DFT results

At the GFN1-xTB (tight binding) level, Mo₃ReS₅Se₃ (space group Pm, no. 6) (-1.5% biaxial strain in the (001) plane) (remark: doubtful: it relaxed to a cell whose proportions differ from the given one's by over 8%) shows a V/N of 18.0 Å³/atom.
According to DFT (PBE), Pb₃CdS₄ (space group R3̄m, no. 166) (+2% biaxial strain in the (0001) plane) has an a-axis lattice constant of 4.242 Å, a unit-cell edge length c of 39.89 Å, a ρ of 6.911 g/cm³, a ⟨dNN⟩ of 2.938 Å, a shortest Pb nearest-neighbour distance of 2.999 Å and a maximum first-shell bond length around lead of 3.012 Å.
According to r2SCAN meta-GGA, Ba₂SrTi₃O₉ (space group Pm, no. 6) (remark: doubtful) has a harmonic mean of the directional hole effective masses of 1.383 m0.
According to PET-OMat-S (machine-learned potential), Na6STeCl2 (space group C2) has a V/N of 29.0 Å³/atom.
Measurements on unstrained ZnSe (F-43m) find a refractive index of 2.43 (IR window material). Measurements on unstrained ZnSe (phase not stated) find an electronic permittivity of 5.9 (optical dielectric constant). At the DFT (PBEsol) level, wurtzite ZnSe (+3% biaxial strain in the (0001) plane) (remark: doubtful) shows an average high-frequency dielectric constant of 7.424 and a static refractive index n(0) averaged over directions of 2.725.
According to r2SCAN meta-GGA, Ge₃Si₅ (space group Cm, no. 8) (+1.5% uniaxial strain along [100]) has a V/N of 21.3 Å³/atom.
As measured, Ca2SiO4 (Pnma) has a = 11.211, b = 6.753, c = 5.074 Å (diffraction, on the paper's own axes). As measured, unstrained Ca2SiO4 (γ (shannonite), Pnma) has a density of 2.97 g/cm³. At the DFT (PBEsol) level, gamma-Ca₂SiO₄ (-1.2% biaxial strain in the (010) plane) shows an a-axis lattice constant of 11.06 Å, a b-axis lattice constant of 6.800 Å, a unit-cell edge length c of 5.010 Å, a ρ of 3.035 g/cm³, a ⟨dNN⟩ of 1.827 Å and a shortest Si nearest-neighbour distance of 1.632 Å.
At the DFT (PBEsol) level, LaYAl2O6 (space group I-42m) (+1.2% uniaxial strain along [110]) shows an a-axis lattice constant of 5.286 Å, a unit-cell edge length c of 7.521 Å, a ρ of 5.970 g/cm³, a ⟨dNN⟩ of 1.995 Å, a shortest Y nearest-neighbour distance of 2.327 Å and a maximum first-shell bond length around yttrium of 2.643 Å.
In the lab, TlCl (cubic, Pm-3m) shows a band gap of 3.2 eV. At the WC level, rock-salt TlCl (space group Fm-3m) shows a calculated bandgap of 2.11 eV.
At the rSCAN level, a sheet of FePTe₃ shows an E_vac − E_CBM of 4.75 eV.
At the MACE-MPA-0 (machine-learned potential) level, TiW₃Co₈ (space group P4̄m2, no. 115) shows a formation enthalpy of -0.04 eV per atom.
According to DFT-LDA, Sr₂NbTiO₆ (space group P4/mmm, no. 123) has a ρ of 5.679 g/cm³, a ⟨dNN⟩ of 2.104 Å, an a-axis lattice constant of 3.921 Å, a unit-cell edge length c of 7.835 Å and a ⟨dNN⟩ (Ti site, 6-fold coordination) of 1.957 Å.
According to DFT (PBEsol), a sheet of MnTiCl₆ has an a-axis lattice constant of 6.157 Å, a ⟨dNN⟩ of 2.361 Å, a geometric thickness (center to center of the outermost atoms) of 2.732 Å, a shortest Ti nearest-neighbour distance of 2.347 Å and a maximum first-shell bond length around titanium of 2.347 Å.
According to DFT (PBEsol), MgSiNSb (space group P3m1, no. 156) (+2% uniaxial strain along [0001]) has an a-axis lattice constant of 3.743 Å, a unit-cell edge length c of 6.541 Å, a ρ of 3.938 g/cm³, a ⟨dNN⟩ of 2.043 Å, a shortest N nearest-neighbour distance of 1.714 Å and a maximum first-shell bond length around nitrogen of 1.714 Å.
At the DFT (PBEsol) level, InGa₂AlO₆ (space group R3, no. 146) (R3 order with 23% unlike pairs) (remark: doubtful: it includes the strain energy of another functional's geometry) shows a relative energy vs. the R3 ordering with 54% heteroatomic pairs of 5.333 meV per atom.
At the optB88-vdW level, Ge₂ZrTiO₆ (space group R3m, no. 160) (+2.4% uniaxial strain along [0001], other dimensions held) shows a strain energy Es of 3.211 meV per atom and a σ_uniaxial (tensile > 0) of 3.116 GPa.